Computed values

Formula & Symmetry & Case & Functional & Remark & Result & measured \\
\hline
Zr-Ni-Cu-Al compound ZrNiCuAl & P6$_{3}$mc, #186 & - & DFT (PBEsol) & - & electronic DOS in a window of about ±0.2 eV centered on the Fermi energy 0.596 states/eV per atom; G$_{VRH}$ 69.50 GPa; polycrystalline Young's modulus (Hill) 180.8 GPa; elastic tensor component C$_{11}$ 255.8 GPa; elastic tensor component C$_{12}$ 108.7 GPa; elastic tensor component C$_{13}$ 94.34 GPa & - \\
barium copper arsenide BaCuAs & P-6m2, #187 & - & DFT (PBEsol) & - & elastic tensor component C$_{44}$ 31.59 GPa; VRH Poisson's ratio 0.241; longitudinal sound velocity v$_{l}$ (polycrystalline) 4.137 km/s; aggregate shear-wave velocity V$_{S}$ 2.416 km/s; Θ$_{D}$ (elastic) 276.1 K & - \\
Nb-Pt-Al compound NbPt$_{2}$Al$_{3}$ & P4/mmm, #123 & - & PET-OMAD-S (machine-learned potential) & without LO-TO splitting & top zone-centre optical mode 350 cm-1 & - \\
WNbS2Se2 & Cm & - & r²SCAN+rVV10 & - & volume 20.0 Å^3/atom & - \\
ordered In$_{0.75}$Al$_{0.25}$Sb & P-43m, #215 & - & DFT (LDA) & doubtful: it includes the strain energy of another functional's geometry & formation energy from the elements -0.12 eV per atom & - \\
Zn$_{7}$Se$_{4}$S$_{2}$Te & Cm, #8 & +5.4% shear, axes [001] and [010] & DFT (r2SCAN) & - & strain energy per atom 8.634 meV/atom; shear stress component 2.273 GPa & - \\
La$_{4}$Te$_{2}$Se$_{2}$HF$_{3}$ & Cm, #8 & - & optB86b-vdW & doubtful: it includes the strain energy of another functional's geometry & energy of mixing ΔE$_{mix}$ (reference states: La$_{2}$TeSeH$_{2}$ and La$_{2}$TeSeF$_{2}$, both in space group P-6m2) 2.855 meV/atom & - \\
Al$_{2}$Ge$_{2}$Se$_{3}$S & Fmm2, #42 & - & DFT (r2SCAN) & - & electronic DOS in a window of about ±0.4 eV centered on the Fermi energy 0.195 states/eV per atom; highest phonon frequency at q = 0 for the cell used in the calculation 464.4 cm-1 & - \\
Cu$_{2}$GeTe$_{3}$ & Imm2, #44 & under biaxial strain of -1% in the (010) plane & r²SCAN-L & - & electronic DOS in a window of about ±0.2 eV centered on the Fermi energy 0.158 states/eV per atom & - \\
Sr3Sc2Cu2O5Se2 & I4/mmm & - & DFT (LDA) & - & calculated minimum direct band gap 1.391 eV & band gap 2.9 eV \\
yttrium germanide YGe$_{3}$ & Pm-3m, #221 & - & DFT (r2SCAN) & - & volume 19.9 Å^3/atom & - \\
scandium aluminum nitride Sc$_{5}$AlN$_{6}$ & P2/m, #10 & - & DFT (r2SCAN) & - & hole conductivity effective mass (directional harmonic mean) 0.373 m0; G$_{VRH}$ 161.9 GPa; polycrystalline Young's modulus (Hill) 389.3 GPa; VRH Poisson's ratio 0.202; longitudinal sound velocity v$_{l}$ (polycrystalline) 10.12 km/s & - \\